Computed values

## wurtzite GaP (space group P63mc)
LDA results
atomic volume: 19.7 Å3/atom
measured: GaP (F-43m): volume 20.24 Å³/atom (diffraction)

## 2H graphite (C)
r²SCAN+rVV10 results
atomic volume: 8.7 Å3/atom
measured: volume 8.82 Å³/atom (diffraction)

## Cd₄HgTe₅ (cadmium mercury telluride) (space group Imm2)
GGA-PBEsol results
atomic volume: 34.3 Å3/atom

## orthorhombic MnNiGe (space group Pnma), uniaxially strained by +3.6% along [010]
PET-OMat-S (machine-learned potential) results
atomic volume: 13.2 Å3/atom

## rock-salt NaBr (space group Fm-3m), +3% biaxial strain in the (001) plane
PW91 results
atomic volume: 28.5 Å3/atom
measured: unstrained NaBr (Fm-3m): volume 26.64 Å³/atom (diffraction)

## PbSnTi₂O₆ (lead tin titanium oxide) (space group P4/mmm)
revPBE results
atomic volume: 12.6 Å3/atom

## Hf₂Ti₃CN₄ (space group R3m), -1% biaxial strain parallel to (0001)
GGA-PBE results
atomic volume: 10.5 Å3/atom

## Ru₂FeSn intermetallic (space group Fm-3m)
BLYP results
atomic volume: 15.9 Å3/atom
measured: volume 14.91 Å³/atom (diffraction)

## Ni₃Al₄ intermetallic (space group C2/m)
EAM (force field) results
atomic volume: 13.9 Å3/atom

## TiSi3C4 (space group P3m1), -3% uniaxial strain along [11-20]
LDA results
atomic volume: 10.6 Å3/atom

## LaIrIn₅ intermetallic (space group P4/mmm), +1.6% biaxial strain parallel to (001)
PET-MAD-S 1.6 (machine-learned potential) results
atomic volume: 24.5 Å3/atom

## Ni (space group Fm-3m), +0.75% biaxial strain parallel to (111)
MEAM (force field) results
atomic volume: 11.0 Å3/atom
measured: unstrained Ni (Fm-3m): volume 10.94 Å³/atom (diffraction)

## CdZn3O4 (space group P3m1), -0.75% biaxial strain in the (0001) plane
GGA-PBEsol results
atomic volume: 12.7 Å3/atom

## CoNi (space group R-3m)
GGA-PBEsol results
atomic volume: 10.4 Å3/atom

## Mg2SnSiN4 (space group C2), +2.4% biaxial strain in the (001) plane
r²SCAN results
atomic volume: 12.5 Å3/atom

## LiPSe2 (space group Cc), +2.4% biaxial strain in the (100) plane
PET-OMAD-S (machine-learned potential) results
atomic volume: 20.9 Å3/atom

## Al3P2As (space group P-3m1), +2% biaxial strain in the (0001) plane
r²SCAN results
atomic volume: 17.2 Å3/atom

## Ca2NCl (space group P-3m1)
GGA-PBEsol results
atomic volume: 18.7 Å3/atom

## Tl₂In₂IClBr₂ (space group P4mm)
GGA-PBE results
atomic volume: 35.1 Å3/atom

## CuAu-type CuInS₂, uniaxially strained by +1% along [100]
GGA-PBEsol results
atomic volume: 20.9 Å3/atom
measured: unstrained CuInS2 (I-42d): volume 21.22 Å³/atom (diffraction)

## Zn₂SeTe (space group P3m1), uniaxially strained by +1% along [0001]
LDA results
atomic volume: 24.7 Å3/atom

## TiZr₂S₄Se₂ (space group P-3m1)
PBE+D3(BJ) results
atomic volume: 21.3 Å3/atom

## Al₂S₃ (aluminum sulfide) (space group R-3c)
CHGNet 0.3.0 (machine-learned potential) results
atomic volume: 17.4 Å3/atom

## cubic perovskite CaVO₃
PET-OMat-S (machine-learned potential) results
atomic volume: 11.4 Å3/atom

## face-centered cubic K
PET-OMat-S (machine-learned potential) results
atomic volume: 73.6 Å3/atom
measured: K (Im-3m): volume 71.77 Å³/atom (66 K, diffraction)

## In₂GaPAs₂ (space group Imm2), +1% biaxial strain parallel to (100)
GGA-PBE results
atomic volume: 26.9 Å3/atom

## Mn₂FeCo intermetallic (space group P4/mmm), uniaxially strained by +1% along [001]
MEAM (force field) results
atomic volume: 11.7 Å3/atom

## MoSSe (space group P-6m2), -1.5% biaxial strain parallel to (0001)
LDA results
atomic volume: 17.8 Å3/atom

## W5Mo3 (space group R32)
r²SCAN results
atomic volume: 16.1 Å3/atom

## LaSb₂As₃ (space group P-6m2), -0.75% biaxial strain parallel to (10-10)
LDA results
atomic volume: 25.1 Å3/atom

## Ta3Nb4VN8 (space group Cm)
r²SCAN results
atomic volume: 10.6 Å3/atom

## HfTi₃O₈ (hafnium titanium oxide) (space group P-4m2)
GFN1-xTB (tight binding) results
atomic volume: 10.8 Å3/atom